Simulation summary

A substitutional Nb impurity at the W site (NbW) in TaWMo3N5 in P3m1, no. 156 (site fraction 1/4) was studied in MACE-MPA-0 (machine-learned potential), where its substitution energy E_sub equals -1.49 eV.

CoAu5 in P4/mmm was studied in DFT-PBEsol, where its enthalpy of formation equals 0.10 eV/atom.

The (1 1 0) surface of TiNiCuAl in F-43m, no. 216 (thickness t = 6.2 Å) was studied in r²SCAN+rVV10, where its E_vac − EF equals 4.44 eV.

Bi substituting for Al (next to 3 C) in Al6C3N2 in R-3m (1 in 18) was studied in DFT-r2SCAN (remark: doubtful: the moment doesn't fit the electron count, so bands are partly filled on this k-mesh), where its net spin magnetic moment per cell equals 0.518 μB and its largest on-site spin moment equals 0.030 μB.

Within LAK, the (110) surface of CaBiO2Cl in P21/m (10.2 Å film) is found to have a VBM depth below vacuum of 6.47 eV.

Within DSH, MgZn5S5Se in R3m, no. 160 is found to have a computed widest gap in the density of states around EF of 3.393 eV and a computed electronic gap between occupied and empty levels of 3.393 eV.

Cs2TlSb in Imm2, no. 44 was studied in TASK, where its computed bandgap equals 0.72 eV.

Within vdW-DF3-opt1, a substitutional Sb impurity at the Ir site (SbIr) in pyrochlore iridate Y2Ir2O7 (site fraction 1/8) is found to have a density of states within about 0.4 eV of the Fermi energy of 0.374 states/eV per atom.

Within DFT-HSE06, WMoCr in P4/nmm, no. 129 is found to have a density of states within about 0.2 eV of the Fermi energy of 0.384 states/eV per atom.

Within DFT-PBEsol, ScZr4In5 in P4/mmm, no. 123 is found to have an enthalpy of formation of -0.42 eV/atom.

S substituting for Te in CuInSiTe4 in I-4 (1 in 20) was studied in DFT-PBEsol, where its substitution energy E_sub equals -0.63 eV.

Within SevenNet-l3i5 (machine-learned potential), H2MnOCl2 in Pnma is found to have a V/N of 17.0 Å³ per atom. As measured, it has a volume of 16.01 Å³/atom (298 K, diffraction).

The neutral Ca vacancy (VCa) in rhombohedral UCaO4 (cell size N_atoms = 24) was studied in DFT-PBEsol, where its net spin magnetic moment per cell equals 2 μB and its largest on-site spin moment equals 0.248 μB.

Within DFT (LDA), a neutral native Ga interstitial (Ga(i)) in Y2Pt3PdGa2 in P3m1, no. 156 (cell size N_atoms = 32) is found to have a density of states within about 0.4 eV of the Fermi energy of 0.453 states/eV per atom.

Within DFT-PBEsol, a neutral Ag vacancy (next to 4 Ag, 4 Al and 4 Cu) in Ag4CuAl3 in P2/m (32-atom cell, from the pure elements) is found to have an energy of formation of 0.91 eV.

The neutral Ni vacancy (VNi) (site 3 of 3) in NbNi7 in P-6m2, no. 187 (cell size N_atoms = 24) was studied in DFT-r2SCAN, where its mean outward displacement of first-shell atoms from the defect site equals -0.024 angstrom and its largest atomic shift in the host crystal equals 0.127 angstrom.

Cu substituting for Pt (4-fold site) in Ca2TiPt3Si4 in C222 (1 in 9) was studied in DFT-HSE06, where its substitution energy E_sub equals 1.83 eV.

Within DFT-HSE06, the (0 1 0) surface of In3Al2N3P2 in Cm, no. 8 (thickness t = 5.4 Å) is found to have an electron affinity χ of 4.08 eV.

Within DFT-r2SCAN, In3Se in R-3m is found to have an enthalpy of formation of -0.28 eV/atom.

Within DFT-PBEsol, Ga4NP2As in Cm, no. 8 is found to have a V/N of 18.1 Å³ per atom.

Within r²SCAN+D3(BJ), the (11-20) surface of MgBe2Zn2S5 in R3m, no. 160 (thickness t = 3.7 Å) (remark: doubtful: it includes the strain energy of another functional's geometry) is found to have a γ_surf of 0.49 J/m^2.

The (1 1 0) surface of Ru4AuAl5 in P4/mmm, no. 123 (thickness t = 6.4 Å) was studied in DFT (LDA), where its density of states within about 0.2 eV of the Fermi energy equals 0.790 states/eV per atom.

Within DFT-PBEsol, K2AuI3Br2 in P-1, no. 2 is found to have a computed bandgap of 0.29 eV.

Nb substituting for V in BaMgAg2V2O8 in P-3 (1 in 6) was studied in DFT-HSE06, where its computed widest gap in the density of states around EF equals 4.266 eV and its computed electronic gap between occupied and empty levels equals 4.266 eV.